Calculated properties

[r²SCAN] ordered Si0.25Ge0.75SSe (P1, no. 1) (remark: doubtful): directionally averaged hole effective mass (harmonic mean) = 0.948 m₀
[revTPSS] Sc2IrCu (Fm-3m, no. 225), (110)-plane biaxial strain: +2.4%, cell clamped out of plane: mean density of states in a window of roughly ±0.2 eV centred on EF = 0.627 states/eV per atom, average electron speed at the Fermi level = 4.741 10⁵ m/s
[r²SCAN] Ba2MnTeO6 (Fm-3m) (remark: not the ground state): D_calc = 6.607 g cm⁻³, lattice parameter along the a axis = 8.223 angstrom; vs measured: a = 8.226 Å (diffraction)
[HISS] NbV2Mo3 (C2/m): cell volume per atom = 15 Å³/atom
[GGA-PBEsol] FeAl (iron monoaluminide) (Imma, no. 74): magnetic moment = 0.8 Bohr magnetons per atom
[GGA-PBEsol] ordered Sr0.5Ca0.5Te3 (P-4, no. 81): elastic stiffness constant C13 = 19.72 GPa, elastic stiffness constant C33 = 73.58 GPa, elastic stiffness constant C44 = 17.09 GPa, Hill-averaged Poisson ratio = 0.276, polycrystalline longitudinal sound velocity = 3.208 km/s, polycrystalline transverse sound velocity = 1.784 km/s
[LDA] Ti2MoGa (P4/mmm, no. 123): cell volume per atom = 15 Å³/atom
[rVV10] HfTiO6 (Pm): theoretical bandgap = 2.0 eV
[r²SCAN] BaCd2F6 (Immm, no. 71) (remark: without LO-TO splitting): highest phonon wavenumber at q = 0 (without LO–TO splitting) = 385 cm^-1
[r²SCAN] WZrS2Se2 (P3m1, no. 156): mean density of states in a window of roughly ±0.2 eV centred on EF = 0.279 states/eV per atom
[GGA-PBEsol] WTi5 (C2/m): mean density of states in a window of roughly ±0.2 eV centred on EF = 1.423 states/eV per atom, Hill shear modulus = 47.59 GPa, polycrystalline Young's modulus (Hill) = 127.5 GPa, Hill-averaged Poisson ratio = 0.340, polycrystalline longitudinal sound velocity = 5.225 km/s, polycrystalline transverse sound velocity = 2.575 km/s
[r²SCAN] V2Pt3 (I4/mmm, no. 139): cell volume per atom = 14 Å³/atom
[LDA] ZnAlSbTe (R3m, no. 160): electron effective mass m* = 0.09 m₀
[OFR2] Y4InZn (P4/mmm): mean density of states in a window of roughly ±0.2 eV centred on EF = 1.173 states/eV per atom
[rVV10] AgAuCl4 (silver tetrachloroaurate) (C2/c, no. 15): theoretical bandgap = 0.4 eV
[PBEsol0] Ba2ZrS2Se2 (I4/mmm, no. 139): theoretical min. direct gap = 1.786 eV